First-principles data

* rhombohedral BaSrBiVO6 (R3, #146), fixed BaSrBiSbO6 cell: HSE (remark: without LO-TO splitting) top zone-centre optical mode 812 1/cm
* cubic AuSnSb (P213, #198): PET-OMat-S (machine-learned potential) (remark: without LO-TO splitting) top zone-centre optical mode 147 1/cm
* tetragonal Rh4NiAu (P4/mmm, #123): GGA-PBEsol (remark: without LO-TO splitting) top zone-centre optical mode 246 1/cm
* orthorhombic TaVNi6 (Cmmm, #65), uniaxial strain ε = +2% along [100]: r²SCAN (remark: without LO-TO splitting) top zone-centre optical mode 280 1/cm
* WAlO4 (C2/m), -1% biaxial strain in the (001) plane: HSE (remark: without LO-TO splitting) top zone-centre optical mode 918 1/cm
* AgScS2 (P3m1): r²SCAN (remark: without LO-TO splitting) top zone-centre optical mode 357 1/cm
* rhombohedral Sr2BN2Cl (R-3m, #166): GGA-PBEsol (remark: without LO-TO splitting) top zone-centre optical mode 1741 1/cm
* orthorhombic PbLaAgSeTe2 (Cmcm, #63): PET-OMAD-S (machine-learned potential) (remark: without LO-TO splitting) top zone-centre optical mode 155 1/cm
* trigonal BaBeSbH (P3m1, #156), fixed SrBeSbH cell: GGA-PBEsol (remark: without LO-TO splitting) top zone-centre optical mode 1514 1/cm
* cubic pyrochlore Ca2Ta2O7, under an applied pressure of 2.5 GPa: GGA-PBEsol (remark: without LO-TO splitting) top zone-centre optical mode 913 1/cm
* HfCrPt4 (Pmmm): PET-OMat-S (machine-learned potential) (remark: not the ground state; without LO-TO splitting) top zone-centre optical mode 199 1/cm
* orthorhombic ordered Na0.8Cs0.2I (Immm, #71): GGA-PBEsol (remark: without LO-TO splitting) top zone-centre optical mode 158 1/cm
* tetragonal Co2Ni4AlGe5 (I4/mmm, #139): GGA-PBEsol (remark: without LO-TO splitting) top zone-centre optical mode 297 1/cm
* tetragonal HfVZn (P4/nmm, #129): PET-OMat-S (machine-learned potential) (remark: without LO-TO splitting) top zone-centre optical mode 246 1/cm
* n = 3 Ruddlesden–Popper Sr4Ti3O10, biaxial ε∥ = -0.8%, (110) plane: r²SCAN (remark: without LO-TO splitting) top zone-centre optical mode 760 1/cm
* trigonal MgCd2Zn3Te6 (P3m1, #156): MACE-MPA-0 (machine-learned potential) (remark: without LO-TO splitting) top zone-centre optical mode 259 1/cm
* rhombohedral B2AsSb (R3m, #160), uniaxial strain ε = +1.5% along [1-100]: r²SCAN (remark: without LO-TO splitting) top zone-centre optical mode 672 1/cm
* orthorhombic Ba2Mg2SiGe (Pmc21, #26): GGA-PBEsol (remark: without LO-TO splitting) top zone-centre optical mode 251 1/cm
* tetragonal AgGaGeSe4 (I-4, #82): HSE (remark: without LO-TO splitting) top zone-centre optical mode 281 1/cm
* SrCaCu2Ga2 (P-3m1): HSE (remark: without LO-TO splitting) top zone-centre optical mode 186 1/cm
* monoclinic CsHS (P21/m, #11), (010) biaxial strain, ε∥ = +1%, ε⊥ = 0: r²SCAN (remark: without LO-TO splitting) top zone-centre optical mode 2661 1/cm
* cubic Ba2ZrPbO6 (Fm-3m, #225), uniaxial strain ε = -0.5% along [111]: GGA-PBEsol (remark: without LO-TO splitting) top zone-centre optical mode 749 1/cm
* CaY2Pt2Au (I4mm): GGA-PBEsol (remark: without LO-TO splitting) top zone-centre optical mode 209 1/cm
* NiAs-type BaO (P63/mmc), -1.2% uniaxial strain along [1-100]: r²SCAN (remark: without LO-TO splitting) top zone-centre optical mode 434 1/cm [experiment: unstrained BaO (Fm-3m): highest zone-centre phonon 146 cm⁻¹ (infrared TO mode)]
* tetragonal HgGaS2 (I4/mcm, #140): PET-OMAD-S (machine-learned potential) (remark: without LO-TO splitting) top zone-centre optical mode 347 1/cm
* tetragonal Na3TaSe4 (I-42m, #121), under an applied pressure of 1.5 GPa: GGA-PBEsol (remark: without LO-TO splitting) top zone-centre optical mode 283 1/cm
* trigonal Cd5HgSe3Te3 (P3m1, #156): PET-MAD-S 1.6+D3(BJ) (machine-learned potential) (remark: without LO-TO splitting) top zone-centre optical mode 191 1/cm
* monoclinic Rb2SnF2Cl4 (C2/m, #12), fixed Rb2GeF2Cl4 cell: HSE (remark: without LO-TO splitting) top zone-centre optical mode 540 1/cm
* CaZrP2O8 (C2/m), on the lattice of SrZrP2O8: r2SCAN+D3(BJ) (remark: without LO-TO splitting) top zone-centre optical mode 1194 1/cm
* tetragonal Al3N2P (I-4m2, #119): HSE (remark: without LO-TO splitting) top zone-centre optical mode 680 1/cm
* rhombohedral MoV2S6 (R-3, #148), uniaxial strain ε = +1.6% along [11-20]: rVV10 (remark: without LO-TO splitting) top zone-centre optical mode 408 1/cm
* monoclinic Au3Ag2 (C2/m, #12), biaxial ε∥ = +2.4%, (001) plane: r²SCAN (remark: without LO-TO splitting) top zone-centre optical mode 145 1/cm